Within hybrid DFT (HSE06), NaPt2Se3 (space group R-3m, No. 166) is found to have a cell volume per atom of 23.4 Å3/atom.
ZrV2C (space group Cmcm) was studied in DFT (r2SCAN), where its cell volume per atom equals 12.8 Å3/atom.
Ca2Rh2Mg (space group Immm, No. 71) was studied in PET-OMAD-S (machine-learned potential), where its cell volume per atom equals 20.8 Å3/atom.
Within DFT (r2SCAN), NbNi4 (space group I4/m, No. 87) is found to have a cell volume per atom of 11.8 Å3/atom.
InB3N3As (space group R3m) was studied in BEEF-vdW, where its cell volume per atom equals 10.5 Å3/atom.
Within PET-OMAD-S+D3(BJ) (machine-learned potential), SiP (space group R-3m, No. 166) (+2% (0001) biaxial strain) is found to have a cell volume per atom of 19.3 Å3/atom. In the lab, unstrained SiP (Cmc21) shows a volume of 20.64 Å³/atom (293 K, diffraction).
Within SevenNet-0 (machine-learned potential), Zr2N2Se (space group P63/mmc) (at 12 GPa) is found to have a cell volume per atom of 14.7 Å3/atom.
Within DFT (PBEsol), zinc-blende Sn0.5Ge0.5 (-0.75% (110) biaxial strain) is found to have a cell volume per atom of 28.2 Å3/atom.